Simulation summary

formula & symmetry & case & experiment & theory & remark & result \\
\hline
ZrSiCSn & Pmm2 & - & - & PBE+SOC & - & mean density of states in a window of roughly ±0.2 eV centred on EF 0.650 states/eV per atom; average vF 3.483 10⁵ m/s \\
ScAl4GaN6 & P3m1 & - & - & LDA & - & formation energy from the elements -1.57 eV atom⁻¹ \\
Fe2PtNi & Pmmm & - & - & LDA & - & formation energy from the elements -0.10 eV atom⁻¹ \\
Gd3Ni6Pb2 & Im-3m & - & - & PBE+U & - & formation energy from the elements -0.25 eV atom⁻¹ \\
gamma-TaNO & - & uniaxial strain ∥ [010]: +2.25% & unstrained TaNO (C2/m): smallest direct gap 2.59 eV (powder, optical) & HSE06@PBE & - & computed min. direct gap 3.638 eV \\
TiCuAl4 & Cmme & - & - & EAM (force field) & doubtful: it relaxed to a cell whose proportions differ from the given one's by over 8%; without LO-TO splitting & ω_max(Γ) 349 cm-1 \\
BeAl & P-6m2 & at a pressure of 12 GPa & - & LDA & - & lattice constant a 2.594 Å; length of lattice vector c 3.813 Å; ρ 2.690 g/cc; average nearest-neighbor distance ⟨dNN⟩ 2.424 Å; minimum distance from Be to its nearest neighbors 2.424 Å; maximum distance from Be to its first-shell neighbors 2.594 Å \\
zinc-blende BP & F-43m & uniaxial strain ∥ [110]: -3% & unstrained BP (F-43m): volume 11.77 Å³/atom (diffraction) & PBE+D3 & doubtful & V/N 11.3 Å^3/atom \\
rutile GeO2 & P42/mnm & -3% biaxial strain in the (001) plane & - & PBEsol & - & me* 0.22 m0 \\
anatase TiO2 & - & +3% (001) biaxial strain, out-of-plane dimension fixed & unstrained TiO2 (anatase, I41/amd): band gap 3.2 eV (bulk) & r²SCAN0 & - & computed bandgap 4.52 eV \\
BaSrHf2O6 & P4/mmm & +3% biaxial strain in the (001) plane & - & PET-MAD-S 1.6+D3(BJ) (machine-learned potential) & - & strain energy 28.55 meV per atom; average in-plane stress (σxx + σyy)/2 (tensile > 0) 10.14 GPa \\
HfTi2TaO8 & Imm2 & - & - & MACE-MPA-0 (machine-learned potential) & - & bulk modulus B0 192 GPa \\
NaMgGa8 & C2/m & - & - & LDA & - & computed bandgap 0.00 eV \\
Fe3Au & Pm-3m & - & - & PET-OMat-S (machine-learned potential) & without LO-TO splitting & ω_max(Γ) 249 cm-1 \\
TaW4CN4 & P-6m2 & +3% biaxial strain in the (0001) plane, other dimensions held & - & LDA (VWN) & doubtful: the k-mesh, or the interpolation on it, may be too coarse & mean density of states in a window of roughly ±0.2 eV centred on EF 0.426 states/eV per atom \\
LuF3 & P-3m1 & - & - & HSE06@PBE & - & computed min. direct gap 10.14 eV \\
Fe6Ga2C & P4/mmm & - & - & PBEsol & - & V/N 11.0 Å^3/atom \\
NaCl & Fm-3m & keeping the NaBr lattice & unstrained NaCl (Fm-3m): band gap 8.8 eV (single crystal, approximate, from Wannier-Mott exciton series limit) & PBE+D3(BJ) & - & computed min. direct gap 4.543 eV \\
PbSi3C4 & Amm2 & ordered, space group Pm & - & r2SCAN & doubtful: it includes the strain energy of another functional's geometry & energy relative to the ordered Amm2 structure -0.001 meV per atom \\
Zr4V4W3Re & C2/m & uniaxial strain ∥ [100]: +1% & - & AM05 & - & strain energy 0.868 meV per atom; longitudinal stress in uniaxial tension (+) or compression (−) 1.559 GPa \\
Ga2TeSe & R3m & (0001) biaxial strain, ε = -1% & - & MACE-MPA-0+D3(BJ) (machine-learned potential) & - & V/N 26.6 Å^3/atom \\
tetragonal CsO2 & I4/mmm & at 2 GPa & CsO2 (I4/mmm) at ambient pressure: volume 24.55 Å³/atom (diffraction) & PBEsol & - & V/N 20.7 Å^3/atom \\
SnSi3 & P-4m2 & - & - & GW (G0W0@PBE) & - & computed bandgap 0.71 eV \\
orthorhombic MoGe2 & - & - & a = 6.343, b = 3.451, c = 8.582 Å (diffraction, on the paper's own axes); MoGe2 (β, MoSi2 type, I4/mmm): density 8.91 g/cm³ (calculated from X-ray cell) & PBEsol & - & lattice constant a 6.323 Å; length of lattice vector b 3.435 Å; length of lattice vector c 8.553 Å; ρ 8.624 g/cc; average nearest-neighbor distance ⟨dNN⟩ 2.577 Å; shortest interatomic distance involving Mo 2.565 Å \\